Calculated properties

## VW (No. 129), (100) surface plane, 9.2 Å slab
HSE06 results
density of electronic states g(E) within roughly 0.2 eV on either side of the Fermi level: 0.751 states/eV per atom

## SrGaSi (No. 187), (11-20) surface plane, 16.6 Å slab
HSE12s results
work function: 3.78 eV

## AlSiP3 (No. 62), point defect P_{Si}^{×}, simulation box of 40 atoms
r²SCAN results
avg. 1NN radial relaxation around the defect (+ outward, − inward): -0.008 angstrom
maximum host-atom displacement: 0.029 angstrom

## ordered In0.2Ga0.8N (No. 44), point defect P_{N} (next to 2 Ga and 2 In), sublattice concentration 1/15
HSE06 results
theoretical width of the largest electronic gap close to E_F: 1.490 eV
theoretical ε(lowest unoccupied) − ε(highest occupied): 1.490 eV
experiment: In0.2Ga0.8N (alloy, P63mc): band gap 2.58 eV (film, 51 nm, band-edge photoluminescence peak)

## HfTi3C2N2 (No. 123), point defect Mo_{Ti} (next to 4 C and 2 N), sublattice concentration 1/12
r²SCAN results
density of electronic states g(E) within roughly 0.4 eV on either side of the Fermi level: 0.314 states/eV per atom

## Sr2SnSb2 (No. 127), (100) surface plane, 16.4 Å slab
r2SCAN+SOC results
theoretical VBM–CBM gap: 0.00 eV

## TiW3N4 (No. 44), (100) surface plane, 4.3 Å slab
HSE12s results
remark: doubtful: it includes the strain energy of another functional's geometry
surface formation energy: 2.98 J/m2

## Hf4Cr2CN5 (No. 164), point defect V_{C}^{×}, 48-atom supercell, referenced to the pure elements
r²SCAN results
ΔE_f: 2.11 eV